First-principles data

Calculations on cubic Rb2LiSbCl6 in Fm-3m with evGW0@r2SCAN yield a computed lowest direct bandgap of 5.494 eV. With evGW@r2SCAN, we obtain for rhombohedral Ca3Sc4O9 in R-3 a computed lowest direct bandgap of 6.501 eV. Calculations on In2Se2S in Cm with HSE06+D3(BJ) yield a computed lowest direct bandgap of 1.801 eV and a hole effective mass m_h* harmonically averaged over directions of 0.893 m_0. With SCAN, we obtain for ZnTe in F-43m (-1.2% uniaxial strain along [110]) a computed lowest direct bandgap of 1.527 eV. Experimentally, unstrained ZnTe (F-43m) has a band gap of 2.3 eV (300 K). Calculations on orthorhombic Sr2ZnSbBi in Pmmn with M06-SX yield a computed lowest direct bandgap of 0.335 eV. With hybrid DFT (HSE06), we obtain for tetragonal BaZrN2 in P4/nmm a computed lowest direct bandgap of 2.093 eV. Measurements on it find a smallest direct gap of 1.99 eV (298 K, diffuse reflectance). With optB88-vdW, we obtain for monoclinic MgP4 in P21/c (at 2.5 GPa) a computed lowest direct bandgap of 0.657 eV. With HISS, we obtain for monoclinic ZnCd5S4Se2 in Cm a computed lowest direct bandgap of 2.373 eV. Calculations on rhombohedral Bi2Te3 in R-3m (+1.5% uniaxial strain along [11-20]) with HSE06+D3(BJ) yield a computed lowest direct bandgap of 0.547 eV, an E_strain of 1.223 meV per atom and a uniaxial stress (+ tensile, − compressive) of 0.793 GPa. As measured, unstrained Bi2Te3 (R-3m) has a smallest direct gap of 0.18 eV. Calculations on stannite Cu2ZnGeS4 in I-42m with hybrid DFT (HSE06) yield a computed lowest direct bandgap of 1.765 eV. Measurements on it find a band gap of 2.25 eV (stannite, 300 K, direct). Calculations on Ba2MgH6 in P-3m1 with WC+SOC yield a computed lowest direct bandgap of 2.830 eV. With DSH, we obtain for monoclinic Li3TaO4 in C2/m (-2% biaxial strain in the (001) plane) a computed lowest direct bandgap of 5.348 eV. In experiments on unstrained Li3TaO4 (alloy, Fm-3m), the smallest direct gap is 4.95 eV (diffuse reflectance). With HISS+SOC, we obtain for cubic Hg3Se2Cl2 in I213 a computed lowest direct bandgap of 3.347 eV. In the lab, it shows a band gap of 3.2 eV (diffuse reflectance). With B3LYP, we obtain for tetragonal MgCd4Se5 in I-4 a computed lowest direct bandgap of 2.141 eV. With DD-RSH-CAM+SOC, we obtain for Li2PbI4 in C2/m a computed lowest direct bandgap of 3.684 eV. With DFT (PBEsol), we obtain for Li2TlNO4 in I-42m a computed lowest direct bandgap of 3.037 eV. With CAM-B3LYP, we obtain for orthorhombic CsNaAuBi in Ama2 a computed lowest direct bandgap of 3.059 eV. Calculations on rhombohedral Mg4S2SeTe in R3m with r2SCAN0 yield a computed lowest direct bandgap of 3.235 eV. With DD-r2SCANH, we obtain for tetragonal Al2CS in I-42d a computed lowest direct bandgap of 2.996 eV. Calculations on trigonal RbK3Na2P2 in P3m1 with hybrid DFT (HSE06) yield a computed lowest direct bandgap of 0.914 eV. Calculations on trigonal BaInGeH in P3m1 (on the lattice of SrInGeH) with HISS yield a computed lowest direct bandgap of 1.598 eV. With optB88-vdW, we obtain for tetragonal Cs2PoI6 in I4/m a computed lowest direct bandgap of 1.615 eV. Calculations on trigonal MgCd3Te4 in P3m1 (+2% uniaxial strain along [1-100]) with RS-DDH yield a computed lowest direct bandgap of 1.837 eV. With SCAN+rVV10, we obtain for tetragonal LaSb2O4Cl in P4/mmm a computed lowest direct bandgap of 1.861 eV. With GW (G0W0@PBE), we obtain for alpha-PbO2-type GeO2 in Pbcn a computed lowest direct bandgap of 3.628 eV. Experimentally, GeO2 (rutile, P42/mnm) has a band gap of 4.68 eV. With r2SCAN0, we obtain for Al3P2Bi in P-4m2 (on the lattice of Al3P2Sb) a computed lowest direct bandgap of 1.543 eV. Calculations on SrCa2NAs in P4/mmm with HSE12 yield a computed lowest direct bandgap of 1.337 eV. With evGW@r2SCAN, we obtain for monoclinic SiBr2Cl in C2/m (at 0.5 GPa) a computed lowest direct bandgap of 7.607 eV. Calculations on orthorhombic SO2 in Aea2 with evGW0@r2SCAN yield a computed lowest direct bandgap of 7.532 eV. Calculations on orthorhombic InAlPSb in Pmm2 with DFT (r2SCAN) yield a computed lowest direct bandgap of 0.644 eV. Calculations on orthorhombic BiInO3 in Pna21 (+0.5% biaxial strain in the (010) plane) with r2SCAN0 yield a computed lowest direct bandgap of 5.404 eV. Calculations on monoclinic Cd3Zn2Se4Te in Cm (at 2 GPa) with GLLB-SC yield a computed lowest direct bandgap of 1.381 eV.